According to r2SCAN, CsNa2RhCl6 in R-3 (at p = 8 GPa) has an atomic volume of 22.1 Å3/atom. At the PBEsol level, Na2O in P42/mnm shows an atomic volume of 16.5 Å3/atom. Experimentally, Na2O (Fm-3m) has a volume of 14.25 Å³/atom (diffraction). At the HSE06 level, Sc2ZrNbGe2 in P-4m2 shows an atomic volume of 19.9 Å3/atom. At the PBEsol level, Al2TaNbS8 in Immm shows an atomic volume of 19.3 Å3/atom. At the r2SCAN+D3(BJ)-ATM level, CdGa4P4Se in R3m shows an atomic volume of 21.4 Å3/atom. According to PET-MAD-S 1.6 (machine-learned potential), KTlPb2Cl6 in R3 (+1% biaxial strain in the (10-10) plane) has an atomic volume of 33.8 Å3/atom. According to PBEsol, Sn2PbC in I-42d has an atomic volume of 24.6 Å3/atom. According to HSEsol, MnRh2Ga in Fm-3m has an atomic volume of 13.4 Å3/atom. At the r2SCAN+D3(BJ) level, SbS in P-3m1 shows an atomic volume of 25.6 Å3/atom. According to PBEsol, Co2NiGe2 in R3m (at p = 4 GPa) has an atomic volume of 11.4 Å3/atom. At the r2SCAN+rVV10 level, WPt2S2Se4 in P3m1 shows an atomic volume of 20.8 Å3/atom. According to r2SCAN, LaPtAs in I41md ((110)-plane biaxial strain: -1.5%) has an atomic volume of 22.4 Å3/atom. According to MS1, tetragonal KN3 in I4/mcm (-1% uniaxial strain along [100]) has an atomic volume of 17.0 Å3/atom. In the lab, unstrained KN3 (I4/mcm) shows a volume of 16.62 Å³/atom (diffraction). According to SCAN+rVV10, CaPdAg4 in F-43m ((111)-plane biaxial strain: +1%) has an atomic volume of 18.9 Å3/atom. According to PBEsol, TiIrRh2 in P4/mmm has an atomic volume of 13.8 Å3/atom. According to PET-OMat-S (machine-learned potential), PbSnSeS in Pmm2 has an atomic volume of 27.8 Å3/atom. According to r2SCAN, Mg2CdZnSe4 in P-4m2 has an atomic volume of 26.0 Å3/atom. According to PET-OMat-S (machine-learned potential), MgCd4S2Se3 in Imm2 (-1.5% biaxial strain in the (001) plane) has an atomic volume of 27.4 Å3/atom. According to r2SCAN, HfPtPdCu in I-4m2 ((001)-plane biaxial strain: +2.4%) has an atomic volume of 15.7 Å3/atom. According to HSE06, Rb2MnGeS4 in I-42m has an atomic volume of 26.4 Å3/atom. At the optB86b-vdW+U level, Cu6SiO8 in F-43m shows an atomic volume of 14.2 Å3/atom. At the r2SCAN level, WTi5 in C2/m shows an atomic volume of 16.9 Å3/atom. According to r2SCAN, In3Al5P6As2 in R3m has an atomic volume of 23.0 Å3/atom. At the r2SCAN+rVV10 level, PbSnTe2 in R3m shows an atomic volume of 34.1 Å3/atom.